## S₂I₂O₁₁ (iodyl disulfate) (P2₁/c)
r²SCAN+rVV10 results
K0: 29 GPa

## Cu₆CdGeS₈ (110) surface (F4̄3m)
the study of adsorption in HSE06 (starting from r²SCAN's structures) results
E_ads(H) from HSE06: -0.96 eV

## Ag₂HgSiTe₄ (I4̄2m)
G0W0 with spin-orbit coupling results
calculated band gap Eg: 0.4 eV

## Ba₂Rh₂In (110) surface (C2/c)
r²SCAN+rVV10 results
surface energy γ: 0.8 J/m2

## Cd5TeSe4 (I-4m2)
r²SCAN results
G-modulus: 15 GPa
Young modulus: 41 GPa

## Cd₁₅MnSi₁₆N₃₂ (P1)
HSE results
calculated band gap Eg: 2.7 eV

## layered lithium niobite (112̄0) surface, atoms: as cut
r²SCAN+rVV10 results
semilocal ionization energy: 3.42 eV
depth of the conduction band minimum below the vacuum level in semilocal DFT: 1.57 eV

## HfTaB₃ (Cmcm)
r²SCAN results
cell volume per atom: 10 Å^3/atom

## FeIrO₄ (I4₁md)
r²SCAN (on a learned potential's structures, which DFT didn't relax again where its forces were small, with any size correction from that potential's own relaxations) results
3D percolation barrier for vacancy-mediated O migration: 1.04 eV

## K2Ag2SnSe4 (P2/c), (100) surface
r²SCAN+rVV10 results
remark: may be polar
surface energy γ: 0.8 J/m2

## La₂Cu₂In (P4/mbm)
GGA-PBEsol results
cell volume per atom: 23 Å^3/atom
observed: volume = 24.39 Å³/atom (diffraction)

## CdAsP (Pna21)
HSE results
calculated band gap Eg: 1.9 eV